Simulation summary

[WC] Li2HfF6 (P-31m, no. 162), (11-20) surface plane, 10.1 Å thick film: CBM depth below vacuum = 2.9 eV
[DFT (r2SCAN)] antifluorite Li2Se, (111) surface plane, 13.7 Å thick film: E_vac − E_VBM = 4.8 eV
[MACE-MPA-0 (machine-learned potential)] alpha-Si3N4 (P31c, no. 159), N_{i}[0] defect, 28-atom host supercell, N-rich regime: ΔEf = 4.3 eV
[PET-OMat-S (machine-learned potential)] rock-salt InTe, (110) surface plane, 11.1 Å thick film: γ_surf = 0.3 J/m^2
[optB88-vdW] TiMo (Pm-3m), Hf substituting for Ti, 1 in 16 (remark: doubtful: it includes the strain energy of another functional's geometry): ΔE_sub = 0.3 eV
[PW91] ZrSnS4 (P2/m, no. 10), ultrathin sheet, 1-layer-thick film: E_vac − E_VBM = 6.6 eV
[DFT (PBE)] fcc Sr, (001) surface plane, 12.0 Å thick film: electron work function = 2.5 eV; vs measured: Sr (fcc, Fm-3m): work function = 2.59 eV
[DFT (PBE)] Ge2Si3O10 (C2), In substituting for Ge, 1 in 4: calculated largest energy gap near the Fermi level = 3.962 eV, calculated gap between the highest occupied and lowest unoccupied levels = 0.023 eV
[PET-MAD-S 1.6 (machine-learned potential)] TaWMo (Fmm2, no. 42), (100) surface plane, 4.7 Å thick film: γ_surf = 3.6 J/m^2
[HSE06@PBE] InGaAlN3 (P3m1, no. 156), (0001) biaxial strain ε∥ = -1.5%, ordered-cell indexing: calculated largest energy gap near the Fermi level = 1.804 eV, calculated gap between the highest occupied and lowest unoccupied levels = 1.804 eV
[MACE-MPA-0 (machine-learned potential)] Ga5PAs4 (R3m): minimum optical phonon frequency ω_min at the Γ point (imaginary modes negative) = 44.68 cm-1
[PW91] ordered Hf0.5Zr0.5C (P-6m2, no. 187), (11-20) surface plane, 8.3 Å thick film (remark: doubtful: it includes the strain energy of another functional's geometry): γ_surf = 3.5 J/m^2
[DFT (PBEsol)] ZnGeN2 (R3m, no. 160), (11-20) surface plane, 9.5 Å thick film: CBM depth below vacuum = 5.1 eV
[HSE06@PBE] wurtzite MgTe (P63mc), (10-10) surface, 4.0 Å film: CBM depth below vacuum = 2.7 eV
[DFT (PBEsol)] Hf2ZrTi2N5 (I4/mmm, no. 139), (110) surface plane, 6.6 Å thick film: γ_surf = 1.5 J/m^2
[DFT-LDA] Fe (Fm-3m, no. 225) (remark: doubtful): average volume per atom = 10 Å^3/atom; vs measured: volume = 11.58 Å³/atom (diffraction)